Simulation summary

crystal  space group  case  method  remark  result  observed
ordered Sn0.5Ge0.25Si0.25  No. 115  -  PBEsol  -  lattice constant a 4.285 Å; lattice constant c 6.043 Å; density 5.062 g/cm³; mean distance to the nearest neighbour 2.614 Å; shortest distance from Si to its first shell of neighbours 2.606 Å; longest distance from Si to its first shell of neighbours 2.606 Å  -
MnCu5  No. 10  +2.25% uniaxial strain along [001]  r2SCAN+rVV10  -  magnetic moment 0.7 μB/atom  -
Ti2S3O  No. 38  -1.6% uniaxial strain along [010]  r2SCAN  doubtful: it includes the strain energy of another functional's geometry  energy relative to the unstrained cell 5.595 meV/atom  -
Nb2V2GeSi  No. 99  -  SevenNet-l3i5 (machine-learned potential)  without LO-TO splitting  highest zone-center phonon 392 cm-1  -
NaHZnP2O7  No. 2  -  PBE  -  volume 11 Å³/atom  volume = 10.75 Å³/atom (diffraction)
MgScAlO4  No. 160  +1.5% biaxial strain in the (0001) plane  PBE  without LO-TO splitting  highest zone-center phonon 709 cm-1  unstrained MgScAlO4 (alloy, R-3m): highest zone-centre phonon = 840 cm⁻¹ (polarised Raman scattering)
WRe2  No. 69  -  PBE  -  density of states within about 0.2 eV of the Fermi level 0.920 states/eV per atom  -
NaICl2  No. 166  -  LDA  -  density 3.364 g/cm³; mean distance to the nearest neighbour 2.679 Å; lattice constant a 5.347 Å; lattice constant c 13.21 Å; mean distance from the Na site to its 8 nearest neighbours 3.277 Å  -
rocksalt NbC  -  -  PBE  without LO-TO splitting  highest zone-center phonon 518 cm-1  zone-centre TO phonon = 17 THz (zone-centre optical mode, TO and LO not distinguished)
PdAu4Cu3Sn4  No. 12  -  LDA  -  density of states within about 0.4 eV of the Fermi level 0.319 states/eV per atom; shear modulus (Hill average) 35.22 GPa; Young's modulus (Hill average) 96.63 GPa; Poisson's ratio (Hill average) 0.372; longitudinal speed of sound in a polycrystal 3.732 km/s; transverse speed of sound in a polycrystal 1.686 km/s  -
MgZnO2  P3m1  +1.5% biaxial strain in the (0001) plane  HSE06@PBE  -  theoretical band gap 3.4 eV  Mg0.5Zn0.5O (alloy): band gap = 4.5 eV (film, metastable solid solution)
Cs3CoF6  No. 225  -  HSE06  not the ground state  largest spin moment on one atom 3.219 μB  -
Ru2TaSn  Fm-3m  -  PBEsol  -  theoretical band gap 0.0 eV  -
Cs2Pb2Cl3I3  No. 115  -  PBE+D3(BJ)  -  hole mass (harmonic mean over directions) 0.224 m_e  -
Al4AsSb3  R3m  +2% biaxial strain in the (0001) plane  PBE  -  theoretical band gap 0.3 eV  -
KCoSiO4  No. 9  -  r2SCAN  -  largest spin moment on one atom 3.010 μB  -